Calculated properties

- Sc2YAlO6 [R3]: DFT-PBE volume 12 Å³ per atom
- ScInGa2O6 [R3], +2.4% biaxial (0001) strain at constant perpendicular cell length: MACE-MPA-0 (machine-learned potential) energy relative to the unstrained cell 16.32 meV/atom, mean in-plane stress, positive in tension 9.201 GPa
- CaZrSb2 [R-3m]: BLYP volume 30 Å³ per atom
- Hf2GeSiTe2 [P-4m2]: PET-OMat-S (machine-learned potential) (remark: doubtful: it relaxed to a cell whose proportions differ from the given one's by over 8%) formation energy -0.7 eV per atom
- Re2Al [I4/mmm]: DFT-PBE (remark: without LO-TO splitting) highest zone-center phonon frequency 340 cm⁻¹
- Nb6InPb [Pm-3], (001) biaxial strain, ε = +1.5%: DFT-PBEsol volume 19 Å³ per atom
- zinc-blende cadmium sulfide, under uniaxial strain of -3% in the [001] direction: DFT-PBEsol volume 25 Å³ per atom [measured: unstrained CdS (F-43m): volume = 24.81 Å³/atom (diffraction)]
- molybdenum ditelluride, free-standing 2D crystal: DFT-PBE calculated band gap 1.1 eV
- Al4Hf3C6 [R-3m], (0001) biaxial strain, ε = +1.5%: DFT-PBEsol strain normal to the (0001) plane -0.638 %
- FeIn2TiO6 [P-6m2]: DFT (LDA) net magnetic moment 0.2 μB per atom
- Ga3AlN4 [P3m1], under uniaxial strain of +0.8% in the [0001] direction: PET-OMAD-S (machine-learned potential) energy relative to the unstrained cell 0.684 meV/atom, uniaxial stress, positive in tension 2.536 GPa
- TiFe3 [P4/mmm]: PET-OMat-S (machine-learned potential) elastic constant C44 92.87 GPa, Poisson's ratio (Hill average) 0.285, longitudinal speed of sound in a polycrystal 5.772 km/s, transverse speed of sound in a polycrystal 3.166 km/s, elastic Debye temperature 457.0 K
- Ni3SeO6 [R3]: DFT-r2SCAN (remark: not the ground state) largest spin moment on one atom 1.645 μB
- ScGaAl2N4 [Pm]: DFT-r2SCAN mean electron effective mass 0.33 electron masses
- TaMo3S8 [P-6m2], (0001) biaxial strain, ε = +3%: DFT (LDA) density of states within about 0.4 eV of the Fermi level 0.184 states/eV per atom
- tantalum pentoxide [Cmmm]: DFT-PBE lattice constant a 3.871 Å, lattice constant b 13.15 Å, lattice constant c 3.891 Å, density 7.410 g/cm³, mean distance to the nearest neighbour 1.949 Å, shortest distance from O to its first shell of neighbours 1.915 Å [measured: Ta2O5 (phase not stated): density = 8.2 g/cm³ (printed as specific gravity)]
- K3Mo2O7Br [P63/mmc]: TPSS hole mass (harmonic mean over directions) 7.253 m_e
- oldhamite (calcium sulfide), under uniaxial strain of -1% in the [001] direction: GW (G0W0 from LDA) calculated smallest direct gap 5.074 eV [measured: unstrained CaS (Fm-3m): smallest direct gap = 5.3 eV]
- Ba2BiNbO6 [Amm2]: SevenNet-0 (machine-learned potential) volume 18 Å³ per atom
- Ni4SiGe3 [Pm], at a pressure of 3 GPa: DFT-PBEsol volume 13 Å³ per atom
- wurtzite InN [P63mc], +1.6% uniaxial strain along [0001]: HSEsol calculated band gap 0.6 eV [measured: unstrained InN (wurtzite, P63mc): band gap = 0.7 eV (298 K, approximate)]
- SiGe [P3m1], +1.6% biaxial (0001) strain at constant perpendicular cell length: GW (G0W0 from PBE) calculated smallest direct gap 0.727 eV
- B1 sodium bromide: DFT-HSE06 calculated band gap 5.4 eV [measured: band gap = 7.4 eV]
- Ta3TiC4 [Pm-3m]: DFT-PBE density of states within about 0.2 eV of the Fermi level 0.294 states/eV per atom